{"compound": "trigonal Mg4As2O9", "space_group": "P-3", "system": "at 8 gigapascals", "method": "GGA-PBEsol", "calculated E_g (direct) [eV]": 1.752}
{"compound": "trigonal Zn4CdS5", "space_group": "P3m1", "system": "+1% (0001) biaxial strain", "method": "r2SCAN meta-GGA", "effective mass of electrons [m0]": 0.22}
{"compound": "KFeSe2", "space_group": "C2/c", "system": "+3% biaxial strain in the (001) plane", "method": "GGA-PBE", "remark": "not the ground state", "maximum first-shell K–neighbour separation r_max [Å]": 3.688, "out-of-plane strain normal to (001) [%]": -1.147}
{"compound": "rhombohedral YOF", "space_group": "R-3m", "system": "-2.4% biaxial strain in the (0001) plane", "method": "PET-MAD-S 1.6 (machine-learned potential)", "volume [Å3/atom]": 12.9, "measured": "unstrained YOF (R-3m): volume = 13.10 Å³/atom (diffraction)"}
{"compound": "cubic Laves phase Ir2Y", "system": "-1.5% (001) biaxial strain", "method": "r2SCAN meta-GGA", "volume [Å3/atom]": 17.6, "measured": "unstrained Ir2Y (Fd-3m): volume = 17.75 Å³/atom (diffraction)"}
{"compound": "α-tin selenide", "method": "DFT-LDA", "softest optical mode frequency at q = 0 (negative if unstable) [1/cm]": 33.51}
{"compound": "tetragonal AlSc2N3", "space_group": "I4/mmm", "method": "PET-MAD-S 1.6 (machine-learned potential)", "volume [Å3/atom]": 10.4}
{"compound": "Y2O3", "space_group": "P42/nnm", "method": "GGA-PBE", "calculated band gap [eV]": 0.00, "measured": "Y2O3 (Ia-3): band gap = 5.6 eV (approximate)"}
{"compound": "orthorhombic Pb4C3Ge", "space_group": "Amm2", "system": "-1% (010) biaxial strain", "method": "rev-vdW-DF2", "near-Fermi-level density of states (DOS, window half-width ≈ 0.2 eV) [states/eV per atom]": 0.190, "total energy per atom referenced to zero strain [meV atom⁻¹]": 1.663, "average in-plane stress (σ_xx + σ_yy)/2 (tensile > 0) [GPa]": -1.165}
{"compound": "orthorhombic Zn3SSe2", "space_group": "Cmc2_1", "system": "-4.5% (100) biaxial strain", "method": "r2SCAN meta-GGA", "maximum first-shell S–neighbour separation r_max [Å]": 2.320, "out-of-plane strain normal to (100) [%]": 4.498}
{"compound": "rhombohedral Li7AgO4", "space_group": "R-3m", "method": "MACE-MPA-0 (machine-learned potential)", "softest optical mode frequency at q = 0 (negative if unstable) [1/cm]": -89.77}
{"compound": "trigonal CuPtCo", "space_group": "P3m1", "method": "MACE-MPA-0 (machine-learned potential)", "remark": "not the ground state", "volume [Å3/atom]": 13.2}